Formula & Symmetry & Case & Method & Remark & Result & expt. \\
\hline
GeAs$_{4}$Se$_{7}$ & P-3m1, No. 164 & electrons as charge carriers & r2SCAN + SOC & The undoped crystal's own electrons and holes change the coefficient by 10 μV/K or more up to 10¹⁸ per cm³ at 600 K and up to 10¹⁹ at 900 K, and the second set's often at heavier doping and lower temperature too. Those values hang on the gap, and on giving electrons and holes the same relaxation time. r2SCAN usually makes a gap too narrow. HSE06 gives these bands a gap of 0.66 eV & Seebeck coefficient at 600 K (doping 1e+18 per cm³) -254 μV/K; Seebeck coefficient at 600 K (doping 1e+19 per cm³) -256 μV/K; Seebeck coefficient at 600 K (doping 1e+20 per cm³) -134 μV/K; Seebeck coefficient at 600 K (doping 1e+21 per cm³) -102 μV/K & - \\
Mg2GeSe4 & I-42m & - & r2SCAN+rVV10 & - & rms displacement along one axis at 298 K (Mg) 0.134 Å; rms displacement along one axis at 298 K (Ge) 0.115 Å; rms displacement along one axis at 298 K (Se) 0.128 Å & - \\
marcasite-type OsP2 & Pnnm & - & r2SCAN & - & mean on site force constant (Os) 375 N/m; mean on site force constant (P) 266 N/m & - \\
Ba$_{2}$LaTaO$_{6}$ & C2/m, No. 12 & - & r2SCAN & - & highest mode slope 6.2 cm-1/GPa; highest mode Gruneisen parameter 1.04; least Gruneisen parameter of modes from 50 cm-1 0.0; bulk modulus 131 GPa & - \\
Mg$_{2}$ZnMoN$_{4}$ & I-42m, No. 121 & - & r2SCAN & signs depend on the cell's orientation & Pockels coefficient (r41) 1.90 pm/V; Pockels coefficient (r63) 1.24 pm/V & - \\
ferroelectric BaAl$_{2}$O$_{4}$ & - & - & r2SCAN & - & highest mode slope 5.8 cm-1/GPa; highest mode Gruneisen parameter 0.58; least Gruneisen parameter of modes from 50 cm-1 -0.06; bulk modulus 92 GPa & - \\
Ag2SiSe3 & Cmc21 & - & r2SCAN & signs depend on the cell's orientation & second-harmonic coefficient (d31) -29.5 pm/V; second-harmonic coefficient (d33) 28.4 pm/V; second-harmonic coefficient (d32) -25.5 pm/V & - \\
HoNbO$_{4}$ & C2/c, No. 15 & electrons as charge carriers & r2SCAN + SOC & - & highest power factor over relaxation time (300 K) 18 ×10¹⁰ W/(m K² s); highest power factor over relaxation time (600 K) 36 ×10¹⁰ W/(m K² s); highest power factor over relaxation time (900 K) 41 ×10¹⁰ W/(m K² s) & - \\
CuAlZrS$_{4}$ & Imma, No. 74 & electrons as charge carriers & r2SCAN + SOC & The undoped crystal's own electrons and holes change the coefficient by 10 μV/K or more up to 10¹⁸ per cm³ at 300 K, up to 10¹⁹ at 600 K and up to 10¹⁹ at 900 K, and the second set's often at heavier doping and lower temperature too. Those values hang on the gap, and on giving electrons and holes the same relaxation time. r2SCAN usually makes a gap too narrow. HSE06 gives these bands a gap of 0.86 eV & highest power factor over relaxation time (300 K) 3.2 ×10¹⁰ W/(m K² s); highest power factor over relaxation time (600 K) 10 ×10¹⁰ W/(m K² s); highest power factor over relaxation time (900 K) 20 ×10¹⁰ W/(m K² s) & - \\
Na$_{2}$Mg$_{2}$AsP & P4mm, No. 99 & - & r2SCAN & without LO-TO splitting & highest zone-center phonon frequency 344 cm-1 & - \\
filled skutterudite ThFe$_{4}$P$_{12}$ & - & - & r2SCAN & - & volume 13.9 Å³/atom & volume 13.96 Å³/atom (diffraction) \\
Mg3CrN4 & Pmn21 & at 600 K & r2SCAN & - & lattice thermal conductivity within one 100 nm grain (a) 8.7 W/(m K); lattice thermal conductivity within one 100 nm grain (b) 6.6 W/(m K); lattice thermal conductivity within one 100 nm grain (c) 9.2 W/(m K) & - \\
Zr4O5N2 & I4cm & electrons & r2SCAN + SOC & - & Seebeck coefficient at 600 K (doping 1e+18 per cm³) -563 μV/K; Seebeck coefficient at 600 K (doping 1e+19 per cm³) -365 μV/K; Seebeck coefficient at 600 K (doping 1e+20 per cm³) -179 μV/K; Seebeck coefficient at 600 K (doping 1e+21 per cm³) -49 μV/K & - \\
Ba2FeTaO6 & Fm-3m & - & HSE06 & - & electronic permittivity 4.83; refractive index 2.20; birefringence 0.000; reflectance below the gap 0.140; electronic polarisability 17.9 Å³ per formula unit & - \\
BaPtO2 & Cmcm & electron carriers & HSE06 + SOC & - & highest power factor over relaxation time (300 K) 3.7 ×10¹⁰ W/(m K² s); highest power factor over relaxation time (600 K) 9.8 ×10¹⁰ W/(m K² s); highest power factor over relaxation time (900 K) 18 ×10¹⁰ W/(m K² s) & - \\
BaY2F8 & C2/m & at 600 K & r2SCAN & - & lattice thermal conductivity (a) 1.8 W/(m K); lattice thermal conductivity (b) 1.5 W/(m K); lattice thermal conductivity (c) 1.8 W/(m K) & - \\
HgZnS2 & I-42d & - & HSE06 + SOC & - & undoped Seebeck coefficient with scattering by density of states (900 K) -893 μV/K & - \\
cubic Laves phase CaNi$_{2}$ & - & - & r2SCAN & - & vibrational free energy (50 K) 32 meV/atom; vibrational free energy (100 K) 29 meV/atom; vibrational free energy (200 K) 12 meV/atom; vibrational free energy (298 K) -16 meV/atom; vibrational free energy (600 K) -144 meV/atom; vibrational free energy (1000 K) -373 meV/atom & - \\
BaB$_{2}$Se$_{6}$ & Cmce, No. 64 & - & r2SCAN & - & calculated band gap 2.05 eV & - \\
LiSi & I4$_{1}$/a, No. 88 & holes & HSE06 + SOC & - & highest power factor over relaxation time (with a coefficient of at least 100 microvolt per K, 300 K) 10 ×10¹⁰ W/(m K² s) & - \\
TbCrO$_{3}$ & Pnma, No. 62 & - & r2SCAN+U and HSE06 & - & electronic permittivity 4.65; ionic permittivity 11.0; refractive index 2.16; birefringence 0.033; reflectance below the gap 0.134; electronic polarisability 7.21 Å³ per formula unit & - \\
Bi$_{8}$Te$_{9}$ & R-3m, No. 166 & electrons as charge carriers & HSE06 + SOC & - & Seebeck coefficient at 600 K (doping 1e+18 per cm³) -13 μV/K; Seebeck coefficient at 600 K (doping 1e+19 per cm³) -17 μV/K; Seebeck coefficient at 600 K (doping 1e+20 per cm³) -59 μV/K; Seebeck coefficient at 600 K (doping 1e+21 per cm³) -47 μV/K & - \\
SrIr2P2 & P3221 & - & r2SCAN & - & mean linear thermal expansion (1000 K) 7.7 ppm/K; mean linear thermal expansion (1300 K) 7.8 ppm/K & - \\
Al$_{2}$TeO$_{6}$ & P4$_{2}$/mnm, No. 136 & at T = 600 K & r2SCAN & - & lattice thermal conductivity 14 W/(m K); isotopically pure lattice thermal conductivity 14 W/(m K); lattice thermal conductivity in 100 nm grains 9.5 W/(m K); lattice thermal diffusivity 3.6 mm²/s; isochoric heat capacity 3.82 MJ/(m³ K); heat capacity weighted anharmonic linewidth percent of frequency 1.5 & - \\